Simulation summary

LiNbFeSn (F-43m) by hybrid DFT (HSE06) => theoretical band gap 1.17 eV
Cs3Mn2Br8 (R-3m) by hybrid DFT (HSE06) => theoretical band gap 0.00 eV
LiZnPS4 (I-4) by GW (G0W0 from r2SCAN) => theoretical band gap 4.63 eV; vs observed: optical gap 3.38 eV (at an unstated temperature)
tetragonal RbK4Br5 (I4/mmm) by r2SCAN+rVV10 => theoretical band gap 4.99 eV
K2SBr6 (Fm-3m) by hybrid DFT (HSE06) => theoretical band gap 1.91 eV
C$_{16}$H$_{11}$N$_{2}$OP (P$\bar{1}$) by hybrid DFT (HSE06) => theoretical band gap 3.94 eV
Ru2O5 (C2/m) by hybrid DFT (HSE06) => theoretical band gap 1.71 eV
LuNi (Pnma) by DFT (r2SCAN) => theoretical band gap 0.00 eV